We ran revPBE+D3 on yttrium indate (YInO3) in P63cm and found that its E_form is -2.57 eV/atom.
When calcite-type magnesium carbonate is calculated with RPBE, the cell volume per atom is 10.1 A^3/atom. Experimentally, it has a volume of 9.30 Å³/atom (diffraction).
When Fe3Al2Si4 (iron aluminum silicide) in Cmcm is calculated with BEEF-vdW, the site-resolved spin magnetic moment of Fe is 0.00 μ_B.
When ZnSb2O6 in P42/mnm (on the r2SCAN structure) is calculated with G0W0 from r²SCAN, plus r²SCAN's shift by spin-orbit coupling, the computed bandgap energy is 3.25 eV. In the lab, it shows a band gap of 3.38 eV (tri-rutile, single crystal, optical absorption).
We ran PBE+D3 on Heusler AlNi2Zr and found that its unit-cell parameter a is 6.059 Å. Experimentally, AlNi2Zr (Fm-3m) has a = 6.123 Å (Cu2MnAl type).
We ran PBE0 on tetragonal AuCl3Cs perovskite and found that its computed bandgap energy is 2.57 eV.
We ran vdW-DF2 on siderite (ferrous carbonate) and found that its site-resolved spin magnetic moment of Fe is 3.35 μ_B. Experimentally, it has an ordered moment of 5 μB (calcite type, for Fe, neutron diffraction).
We ran rev-vdW-DF2 on HfAu2 in I4/mmm and found that its cell volume per atom is 18.3 A^3/atom.
When calcium boride (CaB6) in Pm-3m is calculated with r2SCAN meta-GGA, the cell volume per atom is 10.1 A^3/atom. As measured, it has a volume of 10.17 Å³/atom (diffraction).
We ran AM05 on orthorhombic cesium lead tribromide and found that its compression modulus is 17 GPa. When CsPbBr3 (Pnma) is measured, the bulk modulus is 17.5 GPa (orthorhombic perovskite, 300 K, high-pressure synchrotron powder XRD).
When Cu3Au-type Au3Pd is calculated with B3LYP, the cell volume per atom is 18.1 A^3/atom.
We ran r²SCAN0 on MgCu2-type Al2Sc and found that its unit-cell parameter a is 7.544 Å. In the lab, it shows a = 7.579 Å (MgCu2 type).
When B3 aluminium phosphide is calculated with BEEF-vdW, the unit-cell parameter a is 5.505 Å. Experimentally, AlP (F-43m) has a = 5.451 Å (300 K).
When FeV2O4 in Fd-3m is calculated with vdW-DF3-opt2, the compression modulus is 190 GPa.
When MnGa4 in Im-3m is calculated with r²SCAN+D4, the unit-cell parameter a is 5.543 Å. Experimentally, MnGa4 (Im-3m) has a = 5.596 Å (cubic PtHg4 type, 300 K, powder X-ray diffraction).
When C15 LaRh2 in Fd-3m is calculated with BEEF-vdW, the net spin moment is 0.00 Bohr magnetons per atom.
When titanite-type CaO5Si2 is calculated with DFT (PBE), the unit-cell parameter a is 6.441 Å, the b lattice parameter is 8.465 Å, the unit-cell edge length c is 6.637 Å and the ∠(a, c) is 113.65 °. When CaO5Si2 (C2/c) is measured, a = 6.342 Å (single crystal, single-crystal X-ray diffraction at room pressure, on the paper's own axes).
When alpha-zirconium tungstate is calculated with r²SCAN0, the unit-cell parameter a is 9.158 Å. Measurements on it find a = 9.154 Å (cubic).
When perovskite KCoF3 in Pm-3m is calculated with RPBE, the ε∞ is 2.81. Measurements on it find an electronic permittivity of 2.18 (infrared reflectivity fit).
When hcp hafnium metal in P63/mmc is calculated with r²SCAN+rVV10, the compression modulus is 113 GPa. Measurements on it find a bulk modulus of 110 GPa (hexagonal).
When zinc-blende CdS in F-43m is calculated with PBE+D3, the E_form is -0.64 eV/atom. As measured, it has a formation enthalpy of -147.6 kJ/mol (powder, 298 K, oxide melt drop solution calorimetry).
When Al2W3O12 in Pbcn is calculated with PBE0, the unit-cell parameter a is 12.703 Å, the b lattice parameter is 9.088 Å and the unit-cell edge length c is 9.170 Å.
When AuITe in P21/c (geometry: r2SCAN-rVV10) is calculated with HISS, the computed minimum vertical gap between the valence and conduction bands is 1.60 eV. In the lab, it shows an optical gap of 0.9 eV (approximate value, spectral reflectance).
When C14 TiCr2 in P63/mmc is calculated with r2SCAN meta-GGA, the unit-cell parameter a is 4.853 Å and the unit-cell edge length c is 7.801 Å. Experimentally, it has a = 4.932, c = 7.961 Å (MgZn2 type (C14), high-temperature form).